{"formula": "Pb2SSe", "sg": "R-3m", "xc": "PBEsol", "remark": "doubtful: the gap is so narrow that the bands may be crossed or inverted", "calculated VBM–CBM gap [eV]": 0.11, "lab value": "PbS0.5Se0.5 (alloy, Fm-3m): band gap 0.33 eV (300 K)"}
{"formula": "MnS (manganese monosulfide)", "sg": "R3̄m", "case": "substitutional antimony on the manganese site (SbMn), substitution level 1/14", "xc": "LDA", "remark": "doubtful: it includes the strain energy of another functional's geometry", "energy of substitution [eV]": 1.46}